With r2SCAN, we obtain for tetragonal WTiO4 (P-42_1m) an average volume per atom of 10.9 Å³ per atom.
With Stillinger-Weber (force field), we obtain for monoclinic ordered Zn0.875Cd0.125S0.5Se0.375Te0.125 (Pm) an average volume per atom of 22.7 Å³ per atom.
Calculations on orthorhombic Ta3CN2 (Amm2) with PET-MAD-S 1.6 (machine-learned potential) yield an average volume per atom of 11.7 Å³ per atom.
Calculations on HfZr3TiN5 (Imm2) with PBEsol yield an average volume per atom of 11.3 Å³ per atom.
Calculations on monoclinic MoReS2Se2 (Cm) with PBE+D3(BJ) yield an average volume per atom of 18.3 Å³ per atom.
Calculations on cubic ScAuGe (F-43m) with PET-OMat-S (machine-learned potential) yield an average volume per atom of 20.7 Å³ per atom. Experiment gives ScAuGe (P63mc) a volume of 18.34 Å³/atom (diffraction).
With PBE, we obtain for BaSrZr2O6 (Pmn21) an average volume per atom of 14.7 Å³ per atom.
With RPBE+D3, we obtain for monoclinic Bi2TeSSe (Pm) an average volume per atom of 30.5 Å³ per atom.